Computed values

[r2SCAN] Pd3Te2 (space group Cmcm): computed band gap Eg = 0.00 eV
[r2SCANh] Ba12Sr4PtTi15O48 (space group Cm): computed band gap Eg = 3.31 eV
[HSE06] Zn2Ta2O7 (space group C2/m): computed band gap Eg = 5.13 eV
[HSE06] Cu2ZnGeTe2S2 (space group P1): computed band gap Eg = 1.13 eV
[r2SCAN] Mo2Fe3Si (space group P6_3/mmc): computed band gap Eg = 0.00 eV
[HSE06] ZrSn2O6 (space group P-31m): computed band gap Eg = 5.02 eV
[evGW0] AgAsO3 (space group P-1): computed band gap Eg = 3.04 eV
[DD-RSH-CAM with spin-orbit coupling] inverse spinel MgGa2O4 (space group Imma): computed band gap Eg = 6.13 eV
[HSE06] GdTe3 (space group Cmcm): computed band gap Eg = 0.00 eV
[DD-RSH-CAM with spin-orbit coupling] ordered ZnSe0.2S0.8 (space group I-4m2): computed band gap Eg = 3.62 eV
[r2SCAN] Sc2Ti3Ge4 (space group Pnma): computed band gap Eg = 0.00 eV
[r2SCAN] PdCu2Zn5 (space group I4/mmm): computed band gap Eg = 0.00 eV
[DD-RSH-CAM with spin-orbit coupling] brownmillerite Sr2In2O5 (space group Ima2): computed band gap Eg = 3.55 eV
[G0W0 with spin-orbit coupling] Ga3AsTeSe2 (space group Cm): computed band gap Eg = 1.22 eV
[r2SCANh] Sc6MoO12 (space group R-3): computed band gap Eg = 3.67 eV
[HSE06] SrCa4O5 (space group R-3m): computed band gap Eg = 5.05 eV
[DD-r2SCANH with spin-orbit coupling] Ba2CaWO6 (space group I4/m): computed band gap Eg = 5.28 eV [lab value: optical gap = 3.6 eV (at room temperature, from the onset of optical absorption)]
[r2SCAN] Y5MgAl3 (space group P63/mcm): computed band gap Eg = 0.00 eV
[DD-RSH-CAM with spin-orbit coupling] BaLa2MgO5 (space group Immm): computed band gap Eg = 5.17 eV
[HSE06] Cs2RbAs2Cl9 (space group P-3m1): computed band gap Eg = 3.16 eV
[HSE06] rutile (TiO2): computed band gap Eg = 3.38 eV [lab value: band gap = 3.0 eV (rutile)]
[r2SCAN] Ba2ZnGe2OS6 (space group P-42_1m): computed band gap Eg = 2.65 eV
[G0W0 with spin-orbit coupling] Na2HgTe2 (space group Ibam): computed band gap Eg = 1.38 eV
[HSE06 with spin-orbit coupling] Y2Bi2O (space group C2/m): computed band gap Eg = 0.00 eV
[HSE06] AlSbI6 (space group P2_1/m): computed band gap Eg = 2.26 eV
[HSE06] Y36CrMo5O72 (space group P-1): computed band gap Eg = 2.07 eV
[HSE06] Cs2ZrO3 (space group Cmcm): computed band gap Eg = 5.42 eV
[HSE06] KAs (space group P212121): computed band gap Eg = 1.37 eV
[HSE06] ScAsTe (space group Pnma): computed band gap Eg = 0.50 eV
[HSE06] RbSbTe2 (space group R-3m): computed band gap Eg = 1.18 eV
[HSE06] Sm2Pt2O7 (space group Fd-3m) (remark: 4f levels left out): computed band gap Eg = 2.82 eV
[r2SCAN] SmRh3Si2 (space group P6/mmm) (remark: 4f levels left out): computed band gap Eg = 0.00 eV